At the r2SCAN level, Al1 Bi1 La2 O6 in C2/m shows a mean Bi-site bond distance (CN = 6) of 2.343 Å.
According to PET-OMat-S+D3(BJ) (machine-learned potential), ordered Sc0.75In0.25N in R-3m has an energy relative to the P2/m ordering of -8.393 meV/atom.
At the PBEsol level, Ag1 Li1 in Cmcm shows a DOS within ~0.2 eV of E_F of 0.270 states/eV per atom and a mean magnitude of the group velocity on the Fermi surface of 9.624 10⁵ m/s.
According to r2SCAN, As1 Ba2 O6 V1 in P4/mmm has a net magnetization of 0.06 Bohr magnetons per atom.
According to PBEsol+D3(BJ), ordered Cd2Ge0.5Si0.5O4 in P3m1 has a mean atomic volume of 13.2 Å³/atom.
According to PBE, gamma-TiCu ((100) in-plane biaxial strain of +0.5%) (remark: doubtful: it includes the strain energy of another functional's geometry) has an energy difference ΔE with respect to the unstrained lattice of -1.642 meV/atom.
At the LDA level, ordered W0.25Mo0.75O2 in P-6m2 (-1% uniaxial deformation along [1-100]) shows a directional harmonic mean hole mass ⟨1/m_h*⟩⁻¹ of 0.527 m₀.
According to PBE, PbSiCTe in R3m (remark: doubtful: the gap is so narrow that the bands may be inverted) has a directional harmonic mean hole mass ⟨1/m_h*⟩⁻¹ of 0.518 m₀.
According to LDA, BaSrTi2Se6 in P4/mmm (at 2 GPa) (remark: doubtful) has a DOS within ~0.2 eV of E_F of 0.347 states/eV per atom.
At the LDA level, Ni4SiGe3 in Pm (-2.4% biaxial strain in the (100) plane) (remark: doubtful) shows an energy difference ΔE with respect to the unstrained lattice of 9.774 meV/atom.
At the GFN1-xTB (tight binding) level, InGa3N3As in Amm2 shows a lowest ω_opt(Γ) (< 0 if imaginary) of 50.56 cm-1.
According to PET-OMAD-S+D3(BJ) (machine-learned potential), rhombohedral BiAlO3 ((0001) in-plane biaxial strain of -2.25%) has an energy difference ΔE with respect to the unstrained lattice of 15.13 meV/atom and an average of the two in-plane principal stresses (tension taken as positive) of -10.31 GPa.
According to HSE06, a 2D sheet of O2 Sn1 has a computed smallest direct gap of 5.014 eV.
At the PBEsol level, Ba1 Hf1 O6 Sn1 Sr1 in P42/mmc (-4.5% biaxial strain parallel to (001), zero out-of-plane strain) shows an energy difference ΔE with respect to the unstrained lattice of 86.91 meV/atom and an average of the two in-plane principal stresses (tension taken as positive) of -24.84 GPa.
Experimentally, unstrained CrSBr (Pmmn) has an optical gap of 1.34 eV (295 K, exciton resonance from polarised reflectance). At the rev-vdW-DF2 level, CrSBr in Pmmn (+1.6% uniaxial strain along [001], other dimensions held) shows a computed bandgap of 0.27 eV.
According to PBEsol, ordered Cd0.25Hg0.25Zn0.5Te in R3m ((0001) in-plane biaxial strain of +2.25%) has an energy difference ΔE with respect to the unstrained lattice of 7.462 meV/atom and an average of the two in-plane principal stresses (tension taken as positive) of 1.731 GPa.